First-principles data

[HSE06 with spin-orbit coupling] rhombohedral PbBi2Se4 (R-3m): computed band gap = 0.2 eV [experimental value: band gap = 0.32 eV]
[hybrid DFT (HSE06)] orthorhombic TeO2 (Ama2): computed band gap = 4.7 eV [experimental value: TeO2 (amorphous): optical gap = 3.79 eV (bulk glass)]
[DFT (PBE)] hexagonal TiMn6Ga2Ge4 (P6/mmm): computed band gap = 0.0 eV
[DFT (r2SCAN)] trigonal Mg2CdBi2 (P3m1): computed band gap = 0.0 eV
[DFT (r2SCAN)] tetragonal VMnSi4 (P4/mmm), no spin: computed band gap = 0.0 eV
[DFT (r2SCAN)] CsMn4AsS3 (I4mm): computed band gap = 0.0 eV
[DFT (r2SCAN)] tetragonal Ba2IrH5 (P4/nmm): computed band gap = 0.4 eV
[DFT (PBE)] Fe2TiSi (Fm-3m): computed band gap = 0.4 eV [experimental value: Fe2TiSi (full Heusler L2_1, Fm-3m): band gap = 0.4 eV (film, 300 K, optical absorption)]
[DFT (r2SCAN)] tetragonal LaRu2Si2 (I4/mmm): computed band gap = 0.0 eV [experimental value: band gap = 0 eV (ThCr2Si2 type, a metal, no gap)]
[hybrid DFT (HSE06)] PbHgInF7 (Cm): computed band gap = 4.7 eV
[hybrid DFT (HSE06)] tetragonal RuBi4I2 (I4/m): computed band gap = 1.1 eV
[GW (G₀W₀@r²SCAN)] scheelite-type AgReO4, start: r²SCAN: computed band gap = 4.1 eV
[evGW0] tetragonal LiBO2 (P41212): computed band gap = 11.5 eV [experimental value: LiBO2 (P21/c): optical gap = 7.56 eV (vacuum-UV transmission cutoff)]
[hybrid DFT (HSE06)] tetragonal Ra3In2O5Cl2 (I4/mmm): computed band gap = 2.5 eV
[r²SCAN+U] KTiF3 (R-3c): computed band gap = 1.7 eV
[r²SCAN+U] cubic Li4FeF7 (F-43m): computed band gap = 4.2 eV
[hybrid DFT (HSE06)] tetragonal TlTaO3 (I41md): computed band gap = 1.4 eV
[hybrid DFT (HSE06)] orthorhombic Bi2O2S (Amm2): computed band gap = 2.0 eV
[hybrid DFT (HSE06)] rhombohedral ZnBeS2 (R3m): computed band gap = 3.8 eV
[hybrid DFT (HSE06)] monoclinic AuCl3 (P21/c): computed band gap = 2.4 eV
[hybrid DFT (HSE06)] monoclinic Hg3Re2O8S2 (C2/c): computed band gap = 4.7 eV
[hybrid DFT (HSE06)] SrBi4Te4 (P-3m1): computed band gap = 0.0 eV
[hybrid DFT (HSE06)] monoclinic Mg2BN2Br (C2/m): computed band gap = 3.8 eV
[DFT (r2SCAN)] tetragonal Cs3Ag2CrTe3 (P4/nmm): computed band gap = 0.5 eV
[DFT (r2SCAN)] LiMgMn2S4 (Imma): computed band gap = 0.0 eV
[DFT (r2SCAN)] Ti6CuGe2 (P-62m): computed band gap = 0.0 eV
[hybrid DFT (HSE06)] orthorhombic Dy2SeS2 (Immm) (remark: 4f levels left out): computed band gap = 2.6 eV
[HSEsol] cotunnite-type PbBr2: computed band gap = 3.9 eV [experimental value: optical gap = 3.97 eV (8 K, polarized reflectance)]
[r²SCAN+rVV10] tetragonal CdInAlSe4 (I-4): computed band gap = 1.9 eV
[hybrid DFT (HSE06)] SrI2 (Pnma): computed band gap = 4.5 eV
[DFT (r2SCAN)] hexagonal Pa2U (P63mc): computed band gap = 0.0 eV
[r²SCAN0] rhombohedral Cs3LaCl6 (R3): computed band gap = 7.5 eV